{"compound": "MnFeInGa", "space_group": "Pmmm", "system": "-3% biaxial strain in the (010) plane, other dimensions held", "method": "DFT-PBEsol", "net moment [μB/atom]": 1.10}
{"compound": "rhombohedral ordered SnS0.25Se0.75", "space_group": "No. 166", "system": "-1.2% uniaxial strain parallel to [1-100]", "method": "hybrid DFT (HSE06)", "theoretical band gap [eV]": 0.00, "experimental value": "unstrained SnS0.25Se0.75 (alloy, Pnma): band gap 0.99 eV (77 K)"}
{"compound": "rhombohedral SrAg4P2", "space_group": "No. 166", "method": "hybrid DFT (HSE06)", "lowest optical phonon at the zone centre (negative if imaginary) [cm⁻¹]": 41.07}
{"compound": "tetragonal ScHf4Cu", "space_group": "No. 123", "method": "PET-MAD-S 1.6 (machine-learned potential)", "bulk modulus [GPa]": 80}
{"compound": "tetragonal NbZrCu2", "space_group": "No. 99", "method": "DFT (LDA)", "density of states within about 0.2 eV of the Fermi level [states/eV per atom]": 0.465, "mean Fermi velocity [10⁵ m/s]": 4.455}
{"compound": "rhombohedral BaPb2I6", "space_group": "No. 166", "method": "rVV10", "remark": "doubtful", "hole mass (harmonic mean over directions) [m_e]": 0.951}
{"compound": "trigonal Hf2VNbN4", "space_group": "No. 156", "method": "MACE-MPA-0 (machine-learned potential)", "energy of formation [eV/atom]": -1.38}
{"compound": "cubic Li3SbS4", "space_group": "No. 215", "system": "under biaxial strain of -0.5% in the (001) plane", "method": "DFT (LDA)", "remark": "doubtful", "mean electronic relative permittivity": 4.655, "long-wavelength refractive index (mean over directions)": 2.158}